Simulation summary

DFT (LDA) predicts that Al5Ga3Sb4As4 [Cm] has a theoretical minimum direct band gap of 0.147 eV. In experiments on LiCuIn2Se4 (alloy, I-42d), the band gap is 1.5 eV. HSEsol gives LiCuIn2Se4 [I-42m] a theoretical minimum direct band gap of 1.222 eV. HISS predicts that LiYRhSb (lithium yttrium rhodium antimonide) [F-43m] has a theoretical minimum direct band gap of 1.330 eV and a hole conductivity effective mass (directional harmonic mean) of 0.213 m₀. Measurements on unstrained SrTa2O6 (orthorhombic, Pnma) find a band gap of 4.4 eV. rVV10 predicts that SrTa2O6 [P4/mmm] (+2% biaxial strain in the (001) plane) has a theoretical minimum direct band gap of 2.830 eV. DFT-HSE06 gives gallium(II) bromide (GaBr2) [Cm] a theoretical minimum direct band gap of 3.858 eV and a hole conductivity effective mass (directional harmonic mean) of 0.640 m₀. evGW0@r2SCAN gives silver tetrachloroaurate (AgAuCl4) [C2/m] (+1.5% uniaxial strain along [001]) a theoretical minimum direct band gap of 3.414 eV. DFT-r2SCAN gives PbZn2Se2Te [P3m1] a theoretical minimum direct band gap of 1.006 eV. DFT-HSE06 gives alpha-lead(IV) oxide [Pbcn] (-0.8% uniaxial strain along [001]) a theoretical minimum direct band gap of 0.236 eV. DFT-HSE06 predicts that CuIrSnSe4 [Imma] has a theoretical minimum direct band gap of 0.947 eV. DFT-PBEsol gives Ca2SO [Pmma] a theoretical minimum direct band gap of 0.893 eV. DFT-HSE06 gives Mg2HgZnS4 (magnesium mercury zinc sulfide) [I-42m] (+1.5% shear strain between [100] and [001]) a theoretical minimum direct band gap of 2.797 eV, a hole conductivity effective mass (directional harmonic mean) of 0.507 m₀, a ΔE vs. the undeformed cell of 0.518 meV/atom and a shear stress of 0.487 GPa. HSEsol predicts that Na2ScInCl6 (sodium scandium indium chloride) [R3] (+0.75% uniaxial strain along [1-100]) has a theoretical minimum direct band gap of 3.656 eV. DFT-r2SCAN gives Ga7AlTe3Se5 [P3m1] (+1.5% biaxial strain in the (0001) plane) a theoretical minimum direct band gap of 0.705 eV. DFT-HSE06 gives germanium ditelluride (GeTe2) [I-42d] a theoretical minimum direct band gap of 0.755 eV. HSE06+D3(BJ) gives alpha-tetrathiafulvalene (C6H4S4) a theoretical minimum direct band gap of 2.180 eV and a hole conductivity effective mass (directional harmonic mean) of 1.954 m₀. Experiment gives MgZn2O3 (alloy, P63mc) a band gap of 3.99 eV (film, optical transmission). GW (G0W0@r2SCAN) predicts that MgZn2O3 (magnesium zinc oxide) [P3m1] (-1.2% uniaxial strain along [11-20]) has a theoretical minimum direct band gap of 3.023 eV.